Simulation summary

## sinoite (disilicon dinitride oxide)
DFT-PBE results
K_0: 131 GPa

## GaAlSbBi (P3m1)
PET-OMat-S (machine-learned potential) results
K_0: 40 GPa

## Sc6GaN7 (R-3m)
PET-OMAD-S (machine-learned potential) results
K_0: 192 GPa

## Mg₃SeTe₂ (Imm2, no. 44)
MACE-MPA-0 (machine-learned potential) results
K_0: 40 GPa

## Y2CoAg (P4/mmm)
PET-OMat-S (machine-learned potential) results
K_0: 71 GPa

## HfTiVN₃ (P3̄m1, no. 164), P-3m1 order with 33% unlike pairs
PET-MAD-S 1.6 (machine-learned potential) results
K_0: 256 GPa

## Sn₃Ge₂Pb (Imm2, no. 44)
PET-OMat-S (machine-learned potential) results
K_0: 37 GPa

## Pb₃ZnTe₄ (R3̄m, no. 166)
GFN1-xTB (tight binding) results
K_0: 78 GPa

## LiPd₂Si (Fm3̄m, no. 225)
DFT-PBEsol results
K_0: 159 GPa

## CaZnO₂ (P3m1, no. 156), at 0.5 GPa
CHGNet 0.3.0 (machine-learned potential) results
K_0: 96 GPa

## CsCl-type ScAl
DFT-PBEsol results
K_0: 81 GPa

## C15 ZrZn₂
RPBE results
K_0: 103 GPa

## L12 Ni₃Pd (Pm3̄m, no. 221)
DFT-r2SCAN results
K_0: 205 GPa

## NaCrTe₂ (R3̄m, no. 166)
SevenNet-0 (machine-learned potential) results
K_0: 34 GPa

## Cu₂InGaO₄ (P3̄m1, no. 164)
MACE-MPA-0 (machine-learned potential) results
K_0: 129 GPa

## Ba₂SnZrO₆ (P4/mmm, no. 123)
DFT-PBE results
K_0: 136 GPa

## MoRuSi (F4̄3m, no. 216)
DFT-PBE results
K_0: 212 GPa

## cubic perovskite yttrium orthoaluminate (Pm3̄m, no. 221)
DFT-PBE results
K_0: 201 GPa
experiment: YAlO3 (Pnma): bulk modulus = 204 GPa (room-temperature measured value quoted from Poirier)

## NaCsGeF₆ (F4̄3m, no. 216)
PET-MAD-S 1.6 (machine-learned potential) results
K_0: 29 GPa

## NaLiNb₂O₄ (P3̄m1, no. 164)
DFT-PBE results
K_0: 152 GPa

## AuCu3-type YTl₃
DFT (LDA) results
K_0: 65 GPa

## cubic gallium nitride
DFT-PBEsol results
K_0: 188 GPa
experiment: GaN (wurtzite, P63mc): bulk modulus = 210 GPa (Brillouin scattering)

## TiCo₂Be (Fm3̄m, no. 225)
DFT-r2SCAN results
K_0: 208 GPa

## HfMoN₂ (P6̄m2, no. 187)
DFT-PBE results
K_0: 289 GPa

## VNbC₂ (P6̄m2, no. 187)
PET-OMat-S (machine-learned potential) results
K_0: 292 GPa

## ordered Cd₀.₂Zn₀.₈S (I4̄m2, no. 119)
Stillinger-Weber (force field) results
K_0: 75 GPa

## Cd (Fm-3m), at 8 GPa
MACE-MPA-0 (machine-learned potential) results
K_0: 87 GPa
experiment: Cd (P63/mmc) at ambient pressure: bulk modulus = 48 GPa (polycrystal)

## Zn₂PCl (P6̄m2, no. 187)
SevenNet-l3i5 (machine-learned potential) results
K_0: 53 GPa

## tricobalt tellurate (R3̄, no. 148)
CHGNet 0.3.0 (machine-learned potential) results
remark: doubtful: it relaxed to a cell whose proportions differ from the given one's by over 8%
K_0: 73 GPa

## orthorhombic PtSi (Pnma)
DFT-PBE results
K_0: 173 GPa

## ZnSn₃Te₄ (Pm3̄m, no. 221)
DFT-PBE results
K_0: 42 GPa

## VMoSi₂ (Pmmm, no. 47)
PET-MAD-S 1.6 (machine-learned potential) results
K_0: 179 GPa